First-principles data

DFT-PBEsol predicts that MgZn2S2Se (space group P3m1) (+0.5% biaxial strain in the (0001) plane) has a lowest ω_opt(Γ) (< 0 if imaginary) of 50.99 cm-1, a mean phonon thermal conductivity κph at a temperature of 300 K of 12.81 W/m·K, a κL perpendicular to c at 300 K of 14.30 W/m·K, a lattice thermal conductivity parallel to c (300 K) of 9.824 W/m·K and an isotropic average of the lattice thermal conductivity tensor at 300 K in the absence of isotopic disorder of 13.41 W/m·K. Measurements on AgInSe2 (I-42d) find a volume of 27.00 Å³/atom (diffraction). MS-PBEl predicts that chalcopyrite AISe (space group I-42d) has an atomic volume of 28.5 Å³/atom.